Simulation summary

ordered Sc0.25In0.25Al0.5N (C2/m) | DFT (PBEsol) | static dielectric constant ε_0 31.4
Na2LaO6I (R-3), +2% biaxial strain in the (11-20) plane, other dimensions held | DFT (r2SCAN) | calculated lowest direct band-gap energy E_dir 3.357 eV
YCuIn5 (P4/mmm) | DFT (PBEsol) | V/N 22.5 Å3/atom
cubic perovskite BaSiO3 (Pm-3m) | MS-PBEl | calculated bandgap energy 1.72 eV
ordered Mg0.25Hg0.75Se0.25Te0.75 (R3m) | r2SCAN+SOC (remark: doubtful: it includes the strain energy of another functional's geometry) | ΔE_f -0.45 eV atom⁻¹
MgWS4 (C2/c) | r2SCAN+rVV10 | ρ 4.277 g/cc | average nearest-neighbour interatomic distance 2.312 Å | length of lattice vector a 7.123 Å | b-axis lattice constant 15.20 Å | c-axis lattice parameter 5.924 Å | conventional unit-cell parameter β 125.5 deg
ordered Cd0.8Zn0.2Se0.2Te0.8 (R3m) | DFT (PBEsol) | calculated lowest direct band-gap energy E_dir 0.391 eV
ordered PbS0.6Se0.4 (Immm) | DFT (PBEsol) | compression modulus 57 GPa
Hf2BTe (R-3m) | DFT (LDA) | ΔE_f -0.75 eV atom⁻¹
LiRh2NiC (P4/mmm), on the lattice of MgRh2NiC | DFT (PBEsol) | calculated bandgap energy 0.00 eV
ordered KLiTe0.5Se0.5 (Pmc2_1) | DFT (PBEsol) | mean electronic dielectric constant ε_∞ 4.571 | static refractive index n(0) averaged over directions 2.138
Cd3BeS3Te (P3m1) | hybrid DFT (HSE06) | calculated lowest direct band-gap energy E_dir 0.676 eV
CaMg2PAs (P3m1) | PET-OMat-S (machine-learned potential) | Voigt–Reuss–Hill shear modulus 37.69 GPa | Hill Young's modulus E_H 91.07 GPa | C11 106.6 GPa | C12 34.32 GPa | C13 25.49 GPa | C33 87.86 GPa
NbIrSi (F-43m), lattice parameters set to NbIrGe values | DFT (r2SCAN) (remark: without LO-TO splitting) | highest phonon wavenumber at q = 0 (without LO–TO splitting) 265 cm⁻¹
sulfur dioxide (SO2) (P1) | r2SCAN+D3(BJ) (remark: without LO-TO splitting) | highest phonon wavenumber at q = 0 (without LO–TO splitting) 1316 cm⁻¹; vs experimental value: SO2 (Aea2): highest zone-centre phonon 1322 cm⁻¹ (infrared absorption)
ScCo2In (Fm-3m) | hybrid DFT (HSE06) | V/N 14.5 Å3/atom